DFT results

r²SCAN-L run on rock-salt YSb (space group Fm-3m) finished: calculated bandgap = 0.00 eV
DFT (PBEsol) run on Mg2TiPN4 (space group Fmm2) finished: net magnetic moment μ = 0.00 μB per atom
EAM (force field) run on orthorhombic Mo2W3Ta3 (space group Immm), +2.4% strain applied along the [001] axis finished: cell volume per atom = 16.7 Å^3/atom
DFT (PBEsol) run on orthorhombic Pd5ScGe2 (space group Immm) finished: density of states within about 0.2 eV of the Fermi energy = 0.442 states/eV per atom
optPBE-vdW run on triclinic C10H10Cl2HgN6O2 (space group P-1), at p = 1 GPa finished: cell volume per atom = 10.7 Å^3/atom; vs experimental value: C10H10Cl2HgN6O2 (P-1) at ambient pressure: volume 11.54 Å³/atom (298 K, diffraction)
DFT (PBEsol) run on rhombohedral HfSc2SrO6 (space group R-3) (remark: doubtful) finished: m_e* = 1.51 m₀
PET-OMat-S (machine-learned potential) run on cubic NiFe3N4 (space group P-43m) (remark: without LO-TO splitting) finished: highest optical phonon frequency at Γ = 623 1/cm
PET-OMat-S (machine-learned potential) run on tetragonal InAgAuCo (space group I-4m2), at p = 6 GPa finished: cell volume per atom = 16.1 Å^3/atom
DFT (PBEsol) run on tetragonal AlNaSiO4 (space group I-4) finished: formation energy per atom = -2.81 eV atom⁻¹; vs experimental value: AlNaSiO4 (nepheline, P63): formation enthalpy -2095.1 kJ/mol (298 K)
PET-OMAD-S (machine-learned potential) run on tetragonal Pb4MgS3Se2 (space group I4/mmm) finished: bulk modulus K = 47 GPa
r2SCAN meta-GGA run on trigonal BeNa2GeP2 (space group P3m1), fixed Na2BeGeAs2 cell finished: median of the optical transition energies = 3.942 eV
SevenNet-0 (machine-learned potential) run on TiNbF6 (space group Fm-3m) finished: bulk modulus K = 97 GPa